| Formula | Space group | System | observed | Functional | V/N [Å^3/atom] |
|---|---|---|---|---|---|
| ordered MgS0.5Te0.5 | #115 | - | - | DFT-PBEsol | 27 |
| rhombohedral Sb | R-3m | at 0.5 GPa | Sb (R-3m) at ambient pressure: volume = 30.21 Å³/atom (299 K, diffraction) | PBE+SOC | 32 |
| alpha-Sn | - | under 2 GPa pressure | Sn (Fd-3m) at ambient pressure: volume = 34.19 Å³/atom (diffraction) | PET-OMAD-S (machine-learned potential) | 33 |
| SrMg2Bi2 | #164 | - | - | DFT-PBE | 33 |
| D022 VAl3 | #139 | -1.6% strain applied along the [110] axis | - | DFT-PBEsol | 14 |
| ordered RbI0.25Cl0.75 | #221 | - | - | PBE+D3 | 43 |
| Ta2TiC3 | #164 | - | - | DFT-PBEsol | 11 |
| δ-AuSn | - | under 4 GPa pressure | AuSn (P63/mmc) at ambient pressure: volume = 22.35 Å³/atom (diffraction) | PBEsol+D3(BJ) | 21 |
| wurtzite CdS | P63mc | - | volume = 25.12 Å³/atom (diffraction) | WC | 25 |
| TaGeC2 | #160 | - | - | PET-OMat-S (machine-learned potential) | 13 |
| LiN3 | R-3m | - | - | DFT-PBEsol | 11 |
| BN | Fmm2 | - | BN (F-43m): volume = 5.91 Å³/atom (diffraction) | rev-vdW-DF2 | 9 |
| ilmenite-type ZnTiO3 | - | - | - | DFT-PBE | 11 |
| Tl | #194 | - | volume = 28.57 Å³/atom (297 K, diffraction) | vdW-DF-C09 | 29 |
| ScGaN2 | R-3m | at 16 GPa | - | PET-OMat-S (machine-learned potential) | 10 |
| TiNbCN | #25 | - | - | MACE-MPA-0 (machine-learned potential) | 11 |
| BP | #225 | - | BP (F-43m): volume = 11.68 Å³/atom (diffraction) | WC | 10 |
| ordered Sn0.5Ge0.5O2 | #65 | - | - | SevenNet-0 (machine-learned potential) | 11 |
| MgCN2 | #166 | - | - | SevenNet-0 (machine-learned potential) | 11 |
| Ge5Si | #156 | (11-20) plane strained biaxially by +0.75% | - | rev-vdW-DF2 | 24 |
| pyrite-type PdSb2 | - | - | volume = 22.45 Å³/atom (diffraction) | DFT-PBEsol | 22 |
| HfTaC2 | #123 | - | - | PET-OMat-S (machine-learned potential) | 12 |
| Sr2ZnAs2 | I4/mmm | - | - | rev-vdW-DF2 | 32 |
| ordered RuGe0.5Si0.5 | #123 | - | - | DFT-r2SCAN | 13 |